- Hf₂Se₃S₃ (space group Pm, no. 6), sheet, 1 monolayer: vdW-DF-C09 calculated band gap 0.3 eV
- InGaSe₂ (space group P-3m1, no. 164): HSE06@PBE calculated band gap 1.1 eV
- GaAlN₂(11-20) surface (space group P3m1, no. 156), 7.8 Å thick: HSE06@PBE calculated band gap 3.5 eV
- Ga₂Al₂SbAs₃ (space group R3m, no. 160): r2SCAN meta-GGA calculated band gap 0.2 eV
- HfSnO₄ (space group P2₁/c, no. 14): PBE0@PBE calculated band gap 4.9 eV
- rhombohedral MoS₂, sheet, 2 layers thick: r2SCAN+rVV10 calculated band gap 1.3 eV
- HfRe₂(10-10) surface (space group P6₃/mmc, no. 194), 9.0 Å thick: r2SCAN meta-GGA calculated band gap 0.0 eV [experiment: bulk HfRe2 (P63/mmc): band gap 0 eV (a metal, no gap)]
- Cd5Se2Te3 (space group Cm), (010) surface, 9.1 Å film: DFT-LDA calculated band gap 1.3 eV [experiment: bulk CdSe0.4Te0.6 (alloy): band gap 1.32 eV (minimum of gap versus composition)]
- SnGe2O6 (space group C2): HSE06@PBE calculated band gap 4.2 eV
- zinc-blende BP(110) surface (space group F-43m, no. 216), 14.4 Å thick: r2SCAN meta-GGA calculated band gap 0.6 eV [experiment: bulk BP (zinc blende, F-43m): band gap 2.0 eV]
- Hg₂ZnTe₃ (space group Imm2, no. 44): PBEsol+D3 calculated band gap 0.0 eV
- Mg₆SiSnGe (space group Imm2, no. 44): HSE06 hybrid DFT calculated band gap 0.5 eV
- SnPb2S3 (space group Immm), (010) surface, 8.8 Å film: HSEsol calculated band gap 1.0 eV
- Si(111) surface, H-terminated 15.7 Å slab: HSE06 hybrid DFT calculated band gap 1.5 eV [experiment: bulk Si (diamond cubic, Fd-3m): band gap 1.12 eV (300 K, absorptance spectroscopy with Tauc analysis)]
- RbGaF4, (100) film, about 7 Å thick (on the ordered crystal's own axes): DFT-LDA calculated band gap 5.4 eV
- InGaPAs (space group Pm, no. 6): DFT (PBE) calculated band gap 0.4 eV
- SnO2 (space group P3121), (0001) surface, 12.8 Å film: HSE06@PBE calculated band gap 3.0 eV [experiment: bulk SnO2 (rutile, P42/mnm): band gap 3.7 eV (0 K)]
- BaSeS(010) surface (space group Cc, no. 9), 4.8 Å thick: HSE06@PBE calculated band gap 2.8 eV
- ThSb, (001) film, approximately 13 Å thick: r2SCAN+rVV10 calculated band gap 0.0 eV
- Zr₈N₈Cl₆IBr, sheet: DFT (PBE) calculated band gap 1.8 eV
- FeCoB₂ (space group Pmc2₁, no. 26): DFT (PBE) calculated band gap 0.0 eV
- Hf3Zr2S9Se (space group Cm): PBE0@PBE calculated band gap 2.4 eV
- GaAl₂As₃(001) surface (space group Immm, no. 71), 22.4 Å thick: DFT-LDA calculated band gap 0.0 eV
- Au₃Cd₂(001) surface (space group C2/m, no. 12), 9.5 Å thick: PBEsol+D3(BJ) calculated band gap 0.0 eV